Ta₄Ba₅O₁₅ [P3̄m1], Re_Ta center (3-fold site), 1-in-4 replacement | HSE06 hybrid DFT (remark: doubtful: the run may have ended in a false, metastable or unconverged electronic or spin state) | theoretical largest energy gap near the Fermi level 2.180 eV | theoretical E_gap (HOMO-LUMO) 0.000 eV; vs experiment: undoped Ta4Ba5O15 (P-3m1): band gap 3.98 eV (powder, UV-vis diffuse reflectance)
In₅P₄As(112̄0) [R3̄m], film thickness 5.8 Å | r2SCAN meta-GGA | surface energy 0.8 J m⁻²
GeSi₅(001) [P2/c], slab thickness 12.3 Å, H-passivated | r2SCAN meta-GGA | electron affinity χ 3.8 eV
Pb₂CaTe₃(010) [Immm], film thickness 6.4 Å | HSE12 | E_vac − E_VBM 4.9 eV
ZrHfSe₂Te₂ [P3m1] | rev-vdW-DF2 | density of states within about 0.4 eV of the Fermi energy 0.247 states/eV per atom
MnK₂H₆ [Fm3̄m], Al_Mn center, 1-in-4 replacement | HSE06 hybrid DFT | theoretical largest energy gap near the Fermi level 2.282 eV | theoretical E_gap (HOMO-LUMO) 0.559 eV | net spin magnetisation per cell 10 Bohr magnetons | highest spin magnetic moment among all atomic sites 3.248 Bohr magnetons
Ni₂LaSbC [Cmcm] | BEEF-vdW | volume 17 Å3/atom
ThCr2Si2-type Fe₂TbGe₂(100) [I4/mmm], film thickness 7.9 Å | DFT (PBEsol) | density of states within about 0.2 eV of the Fermi energy 1.933 states/eV per atom | spin polarization around the Fermi energy -69.71 % | highest spin magnetic moment among all atomic sites 5.829 Bohr magnetons
rutile GeO₂, Te_Ge center, with 25% tellurium | HSE06 hybrid DFT | theoretical largest energy gap near the Fermi level 1.178 eV | theoretical E_gap (HOMO-LUMO) 1.178 eV; vs experiment: undoped GeO2 (rutile, P42/mnm): band gap 4.68 eV
TaW3Se5Te3 [P3m1], As substituting for Se (site 1 of 5), 1 in 15 | HSE06 hybrid DFT (remark: doubtful: it includes the strain energy of another functional's geometry) | substitution energy 1.6 eV
Ti2MoCu [Fm-3m] | HSE06 hybrid DFT (remark: doubtful: it includes the strain energy of another functional's geometry) | formation energy per atom -0.1 eV per atom
HfMnSb₂(101̄0) [P3̄m1], film thickness 6.9 Å | HSE06 hybrid DFT | density of states within about 0.2 eV of the Fermi energy 0.356 states/eV per atom | spin polarization around the Fermi energy 9.68 % | highest spin magnetic moment among all atomic sites 4.211 Bohr magnetons
Hg₅SeTe₄ [I4̄] | r2SCAN meta-GGA | lattice parameter along the a axis 10.26 Å | cell parameter along the c axis 6.504 Å
Hf₂VSe₄S₂ [C2/m] | r²SCAN+rVV10 | mass density 6.373 g/cm³ | average distance from each atom to its closest neighbor 2.504 Å | lattice parameter along the a axis 6.239 Å | b lattice parameter 10.88 Å | cell parameter along the c axis 6.048 Å | β (conventional cell) 91.18 °
TiZrB₄(112̄0) [P6/mmm], film thickness 6.2 Å | GAM | density of states within about 0.2 eV of the Fermi energy 0.419 states/eV per atom
Co₉Fe [P6̄m2], C_Co center (site 2 of 5), with 11.1% carbon | TM | density of states within about 0.4 eV of the Fermi energy 0.865 states/eV per atom | spin polarization around the Fermi energy -48.40 % | net spin magnetisation per cell 13.94 Bohr magnetons | highest spin magnetic moment among all atomic sites 2.450 Bohr magnetons
FeBaN₃(010) [C2/m], film thickness 8.9 Å | DFT (PBEsol) | magnetic moment per atom 0.0 μB per atom
NbMo2Se6, neutral Nb-on-Mo antisite (site 2 of 2) in a sheet, 27-atom cell | BEEF-vdW (remark: doubtful: the moment doesn't fit the electron count, so bands are partly filled on this k-mesh) | net spin magnetisation per cell 1.874 Bohr magnetons | highest spin magnetic moment among all atomic sites 0.269 Bohr magnetons
CaNi2Ga [P63/mmc], neutral Ni-on-Ga antisite, 32-atom cell | SCAN+rVV10 | density of states within about 0.4 eV of the Fermi energy 0.645 states/eV per atom
V₂NiO₆(010) [Amm2], film thickness 10.7 Å | SevenNet-0 (machine-learned potential) | surface energy 0.5 J m⁻²
Ag₄Zr(110) [I4/m], film thickness 18.5 Å | DFT (PBEsol) | density of states within about 0.2 eV of the Fermi energy 0.359 states/eV per atom
Pt₂Hf₃Se₁₀ [C2/m], nanosheet, 1L | HSEsol | theoretical direct gap E_g,dir 1.356 eV
Cd3HgSe4 [Pmc21], neutral Hg interstitial, 32-atom cell, from the pure elements | MACE-MPA-0 (machine-learned potential) | defect formation enthalpy ΔH_f 1.4 eV
Ca3Cu7Zn2 [C2/m], neutral Cu vacancy (7-fold site), 36-atom cell, from the pure elements | HSE06 hybrid DFT (remark: doubtful: it includes the strain energy of another functional's geometry) | defect formation enthalpy ΔH_f 0.8 eV
In4As3Sb [P-4m2], neutral In vacancy (next to 2 As and 2 Sb), 32-atom cell, from the pure elements | MS-PBEl (remark: doubtful: it includes the strain energy of another functional's geometry) | defect formation enthalpy ΔH_f 2.2 eV
LaY2Sc2, (101) film, about 12 Å thick (on the ordered crystal's own axes), with Hf for the outermost Sc | HSE06 hybrid DFT | theoretical E_g 0.0 eV
Hf₃S₅Se [Cm] | B1WC | theoretical E_g 1.7 eV; vs experiment: Hf3S5Se (alloy, P-3m1): band gap 1.73 eV (300 K, optical absorption edge)
zinc blende BeSe, Sn_Be center, 1-in-16 replacement | LAK (remark: doubtful: it includes the strain energy of another functional's geometry) | substitution energy 3.9 eV
MnCr2TeO8 [Cmmm], (010) surface, 9.6 Å film | r2SCAN meta-GGA (remark: not the ground state) | magnetic moment per atom 0.8 μB per atom
TiUCsTe₅ [Pmma] | MVS | magnetic moment per atom 0.3 μB per atom
InIr(010) [C2/m], film thickness 8.9 Å | r2SCAN meta-GGA | surface energy 1.3 J m⁻²
RuTiSi(010) [Pnma], film thickness 3.9 Å | r2SCAN meta-GGA | density of states within about 0.2 eV of the Fermi energy 0.644 states/eV per atom